First-principles data

As measured, RuP2 (Pnnm) has an optical gap of 1.0 eV (ceramic, 298 K, approximate, sintered, diffuse reflectance). CAM-B3LYP predicts that marcasite-type RuP2 (using the r²SCAN-relaxed structure) has a theoretical band gap of 3.53 eV.

In the lab, LaCoGe3 (I4mm) shows a volume of 18.67 Å³/atom (diffraction). optB88-vdW gives LaCoGe3 in I4mm, No. 107 a volume of 19.0 Å³/atom.